DFT results

1. ScBN2 [P4/mmm]: DFT (PBEsol) bulk modulus K 219 GPa
2. wurtzite aluminum phosphide: DFT (PBEsol) lowest optical-branch frequency at the BZ center (negative for an imaginary mode) 98.93 cm-1
3. InGaAsSb [P3m1], on the lattice of InAlAsSb: PET-MAD-S 1.6 (machine-learned potential) GH 28.38 GPa, Hill-averaged Young's modulus 71.68 GPa, single-crystal elastic constant C11 91.35 GPa, single-crystal elastic constant C12 34.73 GPa, single-crystal elastic constant C13 22.63 GPa, single-crystal elastic constant C33 110.5 GPa
4. SnGeSi4As8 [Pm]: DFT (PBE) volume 26 A^3/atom
5. zinc tin nitride [P3m1]: DFT-LDA heat of formation -0.3 eV per atom
6. hafnium germanate [I4_1/a], ε_biax = -1.5% in the (001) plane: DFT (PBEsol) cell parameter a 4.770 Å, lattice constant c 10.57 Å, ρ_calc 8.702 g/cm^3, ⟨dNN⟩ 1.822 Å, min. Ge–1NN distance 1.769 Å, first-shell Ge bond distance (max.) 1.769 Å [expt.: unstrained HfGeO4 (scheelite, I41/a): a = 4.85, c = 10.5 Å]
7. GeSnO2 [Cmc2_1]: rVV10 heat of formation -1.3 eV per atom
8. Cs2CuLaCl6 [Fm-3m], at 2 GPa: HSE06 hybrid DFT calculated smallest direct gap 4.260 eV
9. MgCdZn8O10 [P3m1], uniaxial strain ∥ [1-100]: +2%, transverse dimensions constant: DFT (PBEsol) E_strained − E_unstrained 2.594 meV atom⁻¹, uniaxial stress (tension positive) 3.684 GPa
10. CuPt-ordered GaAlAs2 [R3m], under uniaxial strain of -1.5% in the [0001] direction: DFT-LDA (remark: without LO-TO splitting) highest-frequency Γ mode without LO–TO splitting 372 cm-1
11. wurtzite BP [P63mc], +0.5% biaxial strain in the (0001) plane: r2SCAN meta-GGA (remark: without LO-TO splitting) highest-frequency Γ mode without LO–TO splitting 807 cm-1 [expt.: unstrained BP (zinc blende, F-43m): highest zone-centre phonon 794 cm⁻¹ (300 K, Raman scattering)]
12. KLaZr2O6 [Pmm2]: r2SCAN meta-GGA (remark: doubtful) harmonic mean of the directional hole effective masses 2.082 m_0